r2SCAN+U run on lithium copper iron oxide (Li4Cu3FeO8) (R-3m) finished: volume = 9 Å3/atom
r2SCAN+U+rVV10 run on FeSO4·4H2O (P2_1/c) finished: volume = 9 Å3/atom; vs measured: volume 9.04 Å³/atom (diffraction)
r2SCAN+U+rVV10 run on NaTl3VCl6 (R-3m) finished: volume = 29 Å3/atom
DFT (r2SCAN) run on calcium gallium tin hydride (CaGaSnH) (P3m1) finished: volume = 20 Å3/atom; vs measured: volume 20.68 Å³/atom (diffraction)
DFT (r2SCAN) run on cesium thallium iridium fluoride (Cs2TlIrF6) (Fm-3m) finished: volume = 20 Å3/atom
r2SCAN+rVV10 run on rubidium beryllium phosphide (RbBeP) (C2/m) finished: volume = 24 Å3/atom
DFT (r2SCAN) run on La6Mg4Pd13 (Im-3m) finished: volume = 21 Å3/atom
DFT (r2SCAN) run on Sc4HfNi5 intermetallic (P4/mmm) finished: volume = 16 Å3/atom
DFT (r2SCAN) run on Ca3NiGa3Ge2 (P-62m) finished: volume = 20 Å3/atom
DFT (r2SCAN) run on Fr2KAm2Si4O14 (Cmmm) finished: volume = 16 Å3/atom
r2SCAN+rVV10 run on TaNb2Se4S2 (Cm) finished: volume = 22 Å3/atom
r2SCAN+rVV10 run on Sn6GeF16 (C2/c) finished: volume = 16 Å3/atom
DFT (r2SCAN) run on Nb2Pd8Ga (Immm) finished: volume = 16 Å3/atom
DFT (r2SCAN) run on CsSbClF3 (I-42m) finished: volume = 24 Å3/atom; vs measured: volume 23.90 Å³/atom (diffraction)
DFT (r2SCAN) run on rhodium diarsenide (RhAs2) (Pnnm) finished: volume = 18 Å3/atom
DFT (r2SCAN) run on yttrium rhodium silicide (YRh2Si4) (Pnma) finished: volume = 16 Å3/atom
r2SCAN+U run on CrNbO4 (P2/c) finished: volume = 11 Å3/atom
r2SCAN+U run on silver iron fluoride (Ag7FeF12) (R-3) finished: volume = 14 Å3/atom
DFT (r2SCAN) run on Fe2CoZn intermetallic (P4/mmm) finished: volume = 12 Å3/atom
DFT (r2SCAN) run on TiNb2Pd8 intermetallic (C2/m) finished: volume = 15 Å3/atom
r2SCAN+rVV10 run on oxygen (O) (P4_2/mnm) finished: volume = 15 Å3/atom
DFT (r2SCAN) run on GaAs3O9 (Cc) finished: volume = 13 Å3/atom
DFT (r2SCAN) run on Pt6GaBi intermetallic (P4/mmm) finished: volume = 16 Å3/atom
DFT (r2SCAN) run on Sc3RhZn8 (R3m) finished: volume = 16 Å3/atom
DFT (r2SCAN) run on La2MgAg3In4 intermetallic (P-4m2) finished: volume = 25 Å3/atom
r2SCAN+U run on Ba3CoSn2O9 (P-3m1) finished: volume = 14 Å3/atom
DFT (r2SCAN) run on Fe3C (P6322) finished: volume = 10 Å3/atom; vs measured: Fe3C (Pnma): volume 9.67 Å³/atom (100 K, diffraction)
DFT (r2SCAN) run on radium gadolinium palladium oxide (RaGd2PdO5) (P4/mbm) finished: volume = 15 Å3/atom
r2SCAN+U run on Ni3MnCr2(PO4)6 (R3) finished: volume = 11 Å3/atom
r2SCAN+rVV10 run on rubidium terbium cadmium bromide (RbTbCdBr6) (P-31c) finished: volume = 36 Å3/atom
r2SCAN+rVV10 run on cesium lithium thallium bromide (Cs2LiTlBr5) (Cmc2_1) finished: volume = 36 Å3/atom
DFT (r2SCAN) run on YNiAuIn (F-43m) finished: volume = 19 Å3/atom